Crystal  Space group  System  Theory  Remark  Enthalpy of formation [eV per atom]  experiment
Sn₅S₃Se₇  Cm, No. 8  free-standing 2D crystal, 1 monolayer  PBE+D3(BJ)  -  -0.32  -
Cd5HgS3Te3  Pm  -  GGA-PBE  -  -0.44  -
HfSnGeSiO₈  P-1, No. 2  -  MACE-MPA-0 (machine-learned potential)  -  -2.42  -
CdGeI₄  Pm, No. 6  -  PBE+D3  doubtful: it includes the strain energy of another functional's geometry  -0.72  -
thortveitite (Sc2Si2O7)  C2/m  -  DFT-LDA  doubtful: it includes the strain energy of another functional's geometry  -3.55  -
Ta₈Co₃Ni  P422, No. 89  -  GGA-PBE  -  -0.25  -
Ti₂NbCo₉  Cmmm, No. 65  -  r2SCAN meta-GGA  -  -0.07  -
InGaSSe  R3m, No. 160  free-standing 2D crystal, 1 monolayer  DFT-LDA  -  -0.52  -
Hf₄SeS₃Te₄  P3m1, No. 156  -  MACE-MPA-0 (machine-learned potential)  doubtful: it includes the strain energy of another functional's geometry  -1.16  -
Cu2Sb-type MnAlGe  P4/nmm, No. 129  -  optB86b-vdW  doubtful: it includes the strain energy of another functional's geometry  -0.21  -
Zn₈S₄Se₃Te  Pm, No. 6  -  GGA-PBEsol  doubtful: it includes the strain energy of another functional's geometry  -0.63  -
1T'-MoTe₂  -  free-standing 2D crystal, 1 monolayer  PET-OMAD-S (machine-learned potential)  doubtful: it includes the strain energy of another functional's geometry  -0.21  -
NaLiTaNbO₆  C2, No. 5  -  GGA-PBEsol  -  -2.65  -
SnSSe  Cm, No. 8  -  PBE+D3(BJ)  -  -0.44  -
GaAl₂PAs₂  P3m1, No. 156  -  r2SCAN+D3(BJ)  doubtful: it includes the strain energy of another functional's geometry  -0.58  -
In9AlGa2Te3Se9  P31m  -  PET-OMAD-S+D3(BJ) (machine-learned potential)  -  -0.38  -
hexagonal LaCl₃  P6₃/m, No. 176  -  GGA-PBE  -  -2.46  formation enthalpy = -1072.2 kJ/mol (298 K)
TiSiGe  Fdd2  -  DFT-LDA  -  -0.58  -
Se₈S  P1, No. 1  -  MACE-MPA-0+D3(BJ) (machine-learned potential)  doubtful: it relaxed to a cell whose proportions differ from the given one's by over 8%  0.00  -
Na₂GeO₃  Cmc2₁, No. 36  -  SevenNet-l3i5 (machine-learned potential)  -  -1.80  -
SnGeO₄  Pmmm, No. 47  -  SevenNet-0 (machine-learned potential)  -  -1.60  -
LuNbO₄  P2₁, No. 4  -  GGA-PBEsol  doubtful: it includes the strain energy of another functional's geometry  -3.25  -
HfTiO₄  Pmmm, No. 47  -  DFT-LDA  doubtful: it includes the strain energy of another functional's geometry  -3.53  HfTiO4 (orthorhombic alpha-PbO2 type, disordered, Pbcn): formation enthalpy = -2034 kJ/mol (powder, 298 K, oxide-melt solution calorimetry with tabulated oxide enthalpies)
Cu₆Br₂FI₃  P31m, No. 157  -  GGA-PBE  doubtful: it includes the strain energy of another functional's geometry  -0.29  -